tetragonal magnesium indium tin arsenide (MgIn₂SnAs₄) (I-42m) was studied in HSE06, where its heat of formation equals -0.38 eV/atom. Within PBEsol, tetragonal NbNi₂Zn₃ intermetallic (P4/mmm) is found to have a heat of formation of -0.19 eV/atom. Within optB86b-vdW, BaSe3 (C2/m) is found to have a heat of formation of -1.06 eV/atom. Within r²SCAN+SOC, HfIr5Al4 (P4/mmm) is found to have a heat of formation of -1.03 eV/atom. CoFeO3 (R3c) was studied in PBEsol, where its heat of formation equals -1.18 eV/atom. tetragonal BaAuIn₃ intermetallic (I4mm) was studied in optPBE-vdW, where its heat of formation equals -0.51 eV/atom. monoclinic yttrium thallium bismuth selenide (YTl₂BiSe₄) (P2/m) was studied in SevenNet-0 (machine-learned potential), where its heat of formation equals -0.93 eV/atom. In2SnF4 (I4/mmm) was studied in LDA, where its heat of formation equals -2.03 eV/atom. tetragonal Ir₂LaB₂N (I4/mmm) was studied in LAK, where its heat of formation equals -1.06 eV/atom. tetragonal ordered In₀.₄Ga₀.₆N (I-4m2) was studied in SevenNet-l3i5 (machine-learned potential), where its heat of formation equals -0.24 eV/atom. As measured, CH2N4 (P1) has a formation enthalpy of 236 kJ/mol (quoted from the NIST WebBook). triclinic CH₂N₄ (P1) was studied in rev-vdW-DF2, where its heat of formation equals 0.11 eV/atom. Within PBEsol, tetragonal HfTiMnNi intermetallic (P4mm) is found to have a heat of formation of -0.35 eV/atom.